Tl2Cr2O7 in R3m
functional: DFT (r2SCAN)
atomic volume: 11 Å3/atom
experiment: Tl2Cr2O7 (P-1): volume = 16.72 Å³/atom (diffraction)

Li$_{2}$PtSn (111) surface in F$\bar{4}$3m
functional: DFT (r2SCAN)
remark: on the second side of (111), nearest to Pt
r2SCAN E$_{act}$ for surface dissociation of H$_{2}$ (gas-phase initial state): 0.21 eV
E$_{TS}$(H$_{2}$ dissociation, r²SCAN): 0.21 eV

MnPd$_{5}$Cd$_{2}$ in C2/m
functional: DFT (r2SCAN)
shear elastic modulus: 45 GPa
tensile modulus: 122 GPa

La$_{3}$Sb$_{3}$N (10$\bar{1}$) surface in C2/m
functional: r²SCAN+rVV10
workfunction: 3.4 eV

HfPt$_{5}$Al$_{2}$ (001) surface in I4/mmm
functional: DFT (r2SCAN)
surface energy per unit area: 1.8 J/m2

Hf$_{2}$ZrO$_{5}$S in P2$_{1}$/c
functional: r²SCAN+rVV10
shear elastic modulus: 95 GPa
tensile modulus: 240 GPa

BaAgMnAlS$_{4}$ in I$\bar{4}$
functional: hybrid DFT (HSE06)
largest atom-resolved magnetic moment: 4.34 μ_B
spontaneous magnetization: 0.00 T
FM stabilisation energy against the most favourable competing order: -8 meV per magnetic atom

Mo2Re3O2N8H5 in Cm
functional: r²SCAN+rVV10
E$_{f}$: -0.6 eV atom⁻¹

BaCaLuSi2O2N2F5 in I-4
functional: hybrid DFT (HSE06)
calculated E$_{g}$^dir: 3.43 eV
calculated E$_{g}$ (with SOC): 2.55 eV

NaCu$_{4}$Cd$_{2}$ZnGa$_{4}$ (001) surface in P4/mbm
functional: DFT (r2SCAN)
surface energy per unit area: 0.9 J/m2

Cs$_{2}$RuRh$_{3}$Sb$_{4}$ (010) surface in C222
functional: r²SCAN+rVV10
surface energy per unit area: 0.4 J/m2

Ti$_{3}$Ta$_{3}$Ru$_{8}$Sn$_{2}$ (111) surface in Pm$\bar{3}$m
functional: r²SCAN+rVV10
surface energy per unit area: 2.5 J/m2

Pb$_{2}$CdS$_{3}$ in P$\bar{3}$m1
functional: r²SCAN+rVV10
shear elastic modulus: 27 GPa
tensile modulus: 73 GPa

Sc$_{2}$ZrN$_{2}$ (01$\bar{1}$8) surface in R$\bar{3}$m
functional: r²SCAN+rVV10
surface energy per unit area: 1.7 J/m2

H-type lanthanum disilicate in P$\bar{1}$
functional: DFT (r2SCAN)
bulk modulus B: 89 GPa

La$_{8}$Sc$_{7}$HfO$_{24}$ in P$\bar{1}$
functional: DFT (r2SCAN)
bulk modulus B: 167 GPa

CoScS in F-43m
functional: DFT (r2SCAN)
net spin moment: 0.0 μB per atom

LiMg$_{4}$CoF$_{12}$ in P2$_{1}$/m
functional: hybrid DFT (HSE06)
calculated band gap: 5.3 eV

IrSnSb (110) surface in F$\bar{4}$3m
functional: DFT (r2SCAN)
workfunction: 4.6 eV

Hf$_{3}$SiO$_{8}$ (111) surface in P$\bar{4}$3m
functional: band alignment in G0W0 (on r²SCAN's bands)
remark: from the mean of two faces 1.1 eV apart
E$_{vac}$ − E$_{VBM}$ (G0W0, lowest-energy surface): 8.99 eV
G0W0 electron affinity of the most stable surface: 2.39 eV

CeBiMg$_{2}$Mo$_{6}$O$_{24}$ in P2$_{1}$
functional: hybrid DFT (HSE06)
calculated E$_{g}$^dir: 2.14 eV

paraelectric LiNbO3 in R-3c
functional: r²SCAN+rVV10
calculated band gap: 3.0 eV
experiment: LiNbO3 (R3c): optical gap = 3.8 eV (optical absorption)

InBO3 in R3
functional: DFT (r2SCAN)
ρ: 5.45 g/cc
energy above the lowest-energy combination of other phases: 30 meV atom⁻¹
cohesion energy: 5.68 eV atom⁻¹

NaMg$_{4}$Ti in Pmma
functional: r²SCAN+rVV10
bulk modulus B: 37 GPa

calcite-type strontium carbonate
functional: r²SCAN+U
E$_{f}$: -2.5 eV atom⁻¹
experiment: SrCO3 (strontianite, Pnma): formation enthalpy = -1218 kJ/mol (298 K)

RbBa$_{2}$PO$_{3}$NF in P2$_{1}$/c
functional: DFT (r2SCAN)
E$_{f}$: -2.6 eV atom⁻¹

TiRh$_{3}$Ga$_{2}$ in P$\bar{3}$m1
functional: DFT (r2SCAN)
E$_{f}$: -0.8 eV atom⁻¹

CsPaO$_{3}$ (100) surface in Pm$\bar{3}$m
functional: r²SCAN+rVV10
remark: may be polar
surface energy per unit area: 1.4 J/m2

MnHf3Ti7WO24 in P1
functional: DFT (r2SCAN)
atomic volume: 12 Å3/atom

MoGeSi in Cmcm
functional: DFT (r2SCAN)
atomic volume: 14 Å3/atom

manganese bismuth selenide in C2/m
functional: r²SCAN+rVV10
bulk modulus B: 37 GPa

LaBeB$_{3}$O$_{7}$ in Pc
functional: hybrid DFT (HSE06)
net spin moment: 0.0 μB per atom